{"compound": "ordered AlP₀.₅As₀.₅", "space_group": "P-4m2, tetragonal", "method": "HSE06", "calculated band gap [eV]": 1.93}
{"compound": "ordered InSb₀.₅P₀.₅", "space_group": "P-4m2, tetragonal", "method": "r2SCAN", "density [g/cm^3]": 5.251, "average distance from each atom to its closest neighbor [angstrom]": 2.656, "cell parameter a [angstrom]": 4.403, "c-axis length [angstrom]": 6.236, "avg. NN distance at the P site (4 neighbors) [angstrom]": 2.612}
{"compound": "ordered Si₀.₅Ge₀.₅", "space_group": "P-3m1, trigonal", "system": "ε_biax = +0.75% in the (0001) plane", "method": "HSE06", "relative change in the (0001) interplanar spacing [%]": -0.205}
{"compound": "beta-cristobalite-type germania", "space_group": "I-42d, tetragonal", "method": "PET-OMAD-S (machine-learned potential)", "cell volume per atom [Å³/atom]": 16.1, "experiment": "GeO2 (P42/mnm): volume = 9.26 Å³/atom (diffraction)"}
{"compound": "Co2Ni2GeSi", "space_group": "P4mm", "method": "PBEsol", "cell parameter a [angstrom]": 3.387, "c-axis length [angstrom]": 5.923, "density [g/cm^3]": 8.212, "average distance from each atom to its closest neighbor [angstrom]": 2.255}
{"compound": "RbCu₂VS₄", "space_group": "Ama2, orthorhombic", "method": "r2SCAN", "remark": "without LO-TO splitting", "maximum zone-center phonon frequency (no LO-TO splitting) [1/cm]": 484}
{"compound": "WHfMoO₆", "space_group": "P312, trigonal", "method": "rMS-RPBEl", "cell volume per atom [Å³/atom]": 11.6}
{"compound": "MgHf₃N₄", "space_group": "Pm-3m, cubic", "method": "PET-MAD-S 1.6 (machine-learned potential)", "G_H [GPa]": 174.3, "isotropic Young's modulus in the Voigt–Reuss–Hill (VRH) scheme [GPa]": 422.1, "elastic stiffness coefficient c11 [GPa]": 532.3, "elastic stiffness coefficient c12 [GPa]": 99.14, "elastic stiffness coefficient c44 [GPa]": 150.6, "Poisson's ratio (Hill)": 0.211}
{"compound": "CuSnBi", "space_group": "P6₃mc, hexagonal", "system": "under 4 GPa pressure", "method": "HSE06", "remark": "doubtful: it relaxed to a cell whose proportions differ from the given one's by over 8%", "calculated band gap [eV]": 0.00}
{"compound": "ordered Ga₀.₅Al₀.₅As₀.₇₅Sb₀.₂₅", "space_group": "Cmm2, orthorhombic", "system": "uniaxial strain ε = +3% along [010]", "method": "GFN1-xTB (tight binding)", "lowest Γ-point phonon frequency excluding acoustic modes (imaginary reported as negative) [1/cm]": 38.57}
{"compound": "ordered In₀.₂₅Ga₀.₇₅N", "space_group": "P-4m2, tetragonal", "system": "uniaxial strain ε = +0.75% along [100]", "method": "PBEsol", "energy difference ΔE with respect to the unstrained lattice [meV/atom]": 0.427, "σ (uniaxial, tension positive) [GPa]": 1.752}
{"compound": "Mg₇S₂Se₃Te₂", "space_group": "R3m, rhombohedral", "system": "ε_biax = -1% in the (0001) plane", "method": "PBEsol", "remark": "doubtful", "mean electronic dielectric constant ε_∞": 4.956, "n_avg (long-wavelength limit, mean over directions)": 2.226}
{"compound": "La2Rh4NiPdB2", "space_group": "I4/mmm", "system": "-1.5% uniaxial strain along [001]", "method": "MACE-MPA-0 (machine-learned potential)", "lowest Γ-point phonon frequency excluding acoustic modes (imaginary reported as negative) [1/cm]": 33.26}
{"compound": "CsNaHgS2", "space_group": "I-4m2", "method": "vdW-DF-C09", "incompressibility [GPa]": 28}
{"compound": "Fr2Rb6Te3Se", "space_group": "Fmm2", "method": "r2SCAN", "cell volume per atom [Å³/atom]": 52.7}
{"compound": "Cu3AsSe4", "space_group": "P-43m", "method": "PET-OMat-S (machine-learned potential)", "cell volume per atom [Å³/atom]": 22.1}